Calculated properties

Sn₃AuPd₁₂ (space group #123) was studied in DFT (r2SCAN), where its unit-cell parameter a equals 4.002 Å and its cell parameter along the c axis equals 15.89 Å. Ga₃Sc₄Ge (space group #25) was studied in DFT (r2SCAN), where its unit-cell parameter a equals 3.824 Å, its unit-cell edge length b equals 4.061 Å and its cell parameter along the c axis equals 10.14 Å. Within HSE06+D3, In₄S₂Se₃Te (space group #6) is found to have a unit-cell parameter a of 6.973 Å, a unit-cell edge length b of 3.939 Å, a cell parameter along the c axis of 9.861 Å, a crystal density of 5.451 g/cm3, an average nearest-neighbor distance ⟨d_NN⟩ of 2.566 Å and a lattice parameter β (conventional cell) of 93.03 deg. Al₁₅In₈GeAs₂₀Sb₄ (space group #156) was studied in DFT (r2SCAN), where its unit-cell parameter a equals 8.345 Å and its cell parameter along the c axis equals 20.57 Å. Within DFT (PBEsol), β-Li3TaO4 (space group C2/c) is found to have a unit-cell parameter a of 8.468 Å, a unit-cell edge length b of 8.480 Å, a cell parameter along the c axis of 9.278 Å and a lattice parameter β (conventional cell) of 117.0 deg. As measured, it has a = 8.508, b = 8.516, c = 9.338 Å (diffraction, on the paper's own axes). A Pd-for-Co substitution in GaCoFe₂ (space group #123) (1 out of 8) was studied in DFT (PBEsol), where its unit-cell parameter a equals 3.541 Å, its cell parameter along the c axis equals 3.719 Å, its ⟨d_NN⟩ (dopant site, 12-fold coordination) equals 2.603 Å and its ΔV/V (per-atom volumes) equals 1.363 %. Within DFT (r2SCAN), a Cl-for-Se substitution (site 3 of 7) in Zn₈SSe₇ (space group #156) (1 out of 21) is found to have a unit-cell parameter a of 3.988 Å, a cell parameter along the c axis of 26.26 Å, a ⟨d_NN⟩ (dopant site, 4-fold coordination) of 2.580 Å and a ΔV/V (per-atom volumes) of 1.134 %. SnCu₂Zr (space group #194) was studied in DFT (r2SCAN), where its unit-cell parameter a equals 4.294 Å, its cell parameter along the c axis equals 8.435 Å, its crystal density equals 8.309 g/cm3, its average nearest-neighbor distance ⟨d_NN⟩ equals 2.590 Å and its minimum nearest-neighbour distance equals 2.481 Å. Within DFT (r2SCAN), Ge₁₅Si (space group #8) is found to have a unit-cell parameter a of 27.11 Å, a unit-cell edge length b of 3.994 Å and a cell parameter along the c axis of 6.902 Å. A C-for-O substitution (site 3 of 3) in Ta₂O₅ (space group #59) (5% C substitution) was studied in DFT (r2SCAN), where its unit-cell parameter a equals 3.882 Å, its unit-cell edge length b equals 13.07 Å, its cell parameter along the c axis equals 3.862 Å, its ⟨d_NN⟩ (dopant site, 3-fold coordination) equals 2.167 Å and its ΔV/V (per-atom volumes) equals 1.351 %. Within DFT (r2SCAN), a Re-for-Fe substitution in α-FeBiO₃ (1 out of 8) is found to have a unit-cell parameter a of 5.609 Å, a cell parameter along the c axis of 13.84 Å, a ⟨d_NN⟩ (dopant site, 6-fold coordination) of 2.006 Å and a ΔV/V (per-atom volumes) of 0.916 %. Within DFT (r2SCAN), a B-for-C substitution in Mo₂Ta₂CN (space group #164) (1 out of 4) is found to have a unit-cell parameter a of 3.106 Å, a cell parameter along the c axis of 9.436 Å, a ⟨d_NN⟩ (dopant site, 6-fold coordination) of 2.201 Å and a ΔV/V (per-atom volumes) of 0.622 %. Cu₂TiHfSi₄ (space group #99) was studied in DFT (r2SCAN), where its unit-cell parameter a equals 3.619 Å, its cell parameter along the c axis equals 8.743 Å, its crystal density equals 6.753 g/cm3, its average nearest-neighbor distance ⟨d_NN⟩ equals 2.503 Å and its mean Hf–neighbor distance (12 nearest neighbors) equals 2.840 Å. A Sb-for-Se substitution in In₂TeSe (space group #8) (1 out of 9) was studied in r²SCAN+D3(BJ), where its unit-cell parameter a equals 11.83 Å, its unit-cell edge length b equals 4.284 Å, its cell parameter along the c axis equals 5.042 Å, its ⟨d_NN⟩ (dopant site, 3-fold coordination) equals 2.881 Å and its ΔV/V (per-atom volumes) equals 0.999 %. A Cu-for-Zn substitution in ZnCaGe (space group #194) (1 out of 8) was studied in DFT (r2SCAN), where its unit-cell parameter a equals 4.233 Å, its cell parameter along the c axis equals 8.342 Å, its ⟨d_NN⟩ (dopant site, 3-fold coordination) equals 2.403 Å and its ΔV/V (per-atom volumes) equals -0.205 %. Within DFT (r2SCAN), Cr substituting for Co in Ta2Co (space group I4/mcm) (1 in 8) is found to have a unit-cell parameter a of 6.082 Å, a cell parameter along the c axis of 5.005 Å, a ⟨d_NN⟩ (dopant site, 10-fold coordination) of 2.602 Å and a ΔV/V (per-atom volumes) of 0.903 %. Ga₃AgAu₄Sr₂ (space group #21) was studied in DFT (r2SCAN), where its unit-cell parameter a equals 6.374 Å, its unit-cell edge length b equals 6.414 Å and its cell parameter along the c axis equals 10.71 Å. Within DFT (r2SCAN), Ba₆NO₃F₂ (space group #12) is found to have a unit-cell parameter a of 6.824 Å, a unit-cell edge length b of 11.85 Å and a cell parameter along the c axis of 6.853 Å. Within r²SCAN+D3(BJ), Sn₃Ti₂S₈Se₂ (space group #156) is found to have a unit-cell parameter a of 3.604 Å and a cell parameter along the c axis of 29.56 Å. A Na-for-Mo substitution in wolframite-type MoZnO₄ (1 out of 4) was studied in DFT (r2SCAN) (remark: doubtful: the cell may not be fully relaxed), where its unit-cell parameter a equals 4.623 Å, its ⟨d_NN⟩ (dopant site, 4-fold coordination) equals 2.235 Å and its ΔV/V (per-atom volumes) equals 4.332 %. Within DFT (r2SCAN), Sn₅Ge₄Si (space group #8) is found to have a unit-cell parameter a of 14.29 Å, a unit-cell edge length b of 4.306 Å and a cell parameter along the c axis of 10.55 Å. Within DFT (r2SCAN), an In-for-Ga substitution (site 2 of 5) in AlGa₅As₄Sb₂ (space group #25) (1 out of 10) is found to have a unit-cell parameter a of 4.153 Å, a unit-cell edge length b of 4.151 Å, a cell parameter along the c axis of 17.56 Å, a ⟨d_NN⟩ (dopant site, 4-fold coordination) of 2.685 Å and a ΔV/V (per-atom volumes) of 1.861 %. A Mn-for-Fe substitution (6-fold site) in Al₄Fe₇Ge₆ (space group #229) (1 out of 14) was studied in DFT (r2SCAN) (remark: doubtful), where its unit-cell parameter a equals 7.730 Å, its ⟨d_NN⟩ (dopant site, 6-fold coordination) equals 2.384 Å and its ΔV/V (per-atom volumes) equals 1.367 %. Within r²SCAN+D3(BJ), Zr₂S₃Te (space group #12) is found to have a unit-cell parameter a of 14.13 Å, a unit-cell edge length b of 3.751 Å and a cell parameter along the c axis of 12.95 Å. A Te-for-S substitution (5-fold site) in AlRbS₂ (space group #40) (1 out of 16) was studied in hybrid DFT (HSE06), where its unit-cell parameter a equals 5.869 Å, its unit-cell edge length b equals 12.62 Å, its cell parameter along the c axis equals 7.207 Å, its ⟨d_NN⟩ (dopant site, 2-fold coordination) equals 2.620 Å and its ΔV/V (per-atom volumes) equals 2.661 %. Within HSE06+D3, ZrS₂Br₂ (space group #12) is found to have a unit-cell parameter a of 6.752 Å, a unit-cell edge length b of 12.05 Å, a cell parameter along the c axis of 7.151 Å, a crystal density of 3.850 g/cm3, an average nearest-neighbor distance ⟨d_NN⟩ of 2.415 Å and a lattice parameter β (conventional cell) of 110.9 deg. SnCsFBr₂ (space group #2) was studied in hybrid DFT (HSE06), where its unit-cell parameter a equals 4.469 Å, its unit-cell edge length b equals 8.741 Å and its cell parameter along the c axis equals 8.883 Å. Within DFT (r2SCAN), Sc2Ag2C (space group R-3m) is found to have a unit-cell parameter a of 3.290 Å, a cell parameter along the c axis of 27.69 Å, a crystal density of 6.097 g/cm3, an average nearest-neighbor distance ⟨d_NN⟩ of 2.496 Å and a minimum nearest-neighbour distance of 2.264 Å. Within DFT (r2SCAN), ZnZrY (space group #63) is found to have a unit-cell parameter a of 3.396 Å, a unit-cell edge length b of 16.02 Å and a cell parameter along the c axis of 5.008 Å. Within DFT (r2SCAN), Hf3Zr3CN5 (space group Pmm2) is found to have a unit-cell parameter a of 3.237 Å, a unit-cell edge length b of 4.572 Å and a cell parameter along the c axis of 9.719 Å. A Bi-for-Hg substitution in montroydite (HgO) (1 out of 16) was studied in r²SCAN+D3(BJ), where its unit-cell parameter a equals 6.777 Å, its unit-cell edge length b equals 5.438 Å, its cell parameter along the c axis equals 3.525 Å, its ⟨d_NN⟩ (dopant site, 2-fold coordination) equals 2.273 Å and its ΔV/V (per-atom volumes) equals -0.248 %. Within DFT (r2SCAN), a Te-for-I substitution in CaSrNI (space group #186) (1 out of 8) is found to have a unit-cell parameter a of 3.901 Å, a cell parameter along the c axis of 15.02 Å, a ⟨d_NN⟩ (dopant site, 6-fold coordination) of 3.321 Å and a ΔV/V (per-atom volumes) of -0.316 %.